- MgTiGeO5 [Amm2], +2.4% biaxial strain in the (010) plane, other dimensions held: r²SCAN+rVV10 mean electron mass 1.04 electron masses
- α-cristobalite gallium orthophosphate: GGA-PBEsol longest distance from P to its first shell of neighbours 1.543 Å
- NbMo3 [Cmmm, #65]: GGA-PBE calculated band gap 0.00 eV
- CdSc2Te4 [I-4, #82]: PET-OMat-S (machine-learned potential) volume 38.1 Å³ per atom
- ScCdInO4 [Imma, #74], +1.5% uniaxial strain along [100]: GGA-PBE longest distance from In to its first shell of neighbours 2.228 Å, mean transverse strain -0.469 %
- AuBiO2 [P4mm, #99]: DFT-LDA (remark: doubtful: the average over energy may be far from the value at the Fermi level itself, and can even change the other way) density of states within about 0.2 eV of the Fermi level 0.209 states/eV per atom
- NbVO5 [Cm, #8]: WC energy of formation -2.56 eV per atom
- cubic perovskite potassium nickel trifluoride, -2.4% uniaxial strain along [110]: PBEsol+U net moment 0.00 μB per atom
- WMoO6 [P2_1/m, #11]: PET-MAD-S 1.6 (machine-learned potential) volume 14.1 Å³ per atom
- antimony(III) oxide [P-3m1, #164], at 3 GPa: DFT-LDA volume 13.6 Å³ per atom [measured: Sb2O3 (Fd-3m) at ambient pressure: volume = 17.17 Å³/atom (diffraction)]
- strontium chloride [Pnnm, #58]: GGA-PBEsol volume 32.6 Å³ per atom [measured: SrCl2 (Fm-3m): volume = 28.23 Å³/atom (diffraction)]
- ThAu2 [P6/mmm], at 1.5 GPa: GGA-PBEsol lowest optical phonon at the zone centre (negative if imaginary) 67.54 cm⁻¹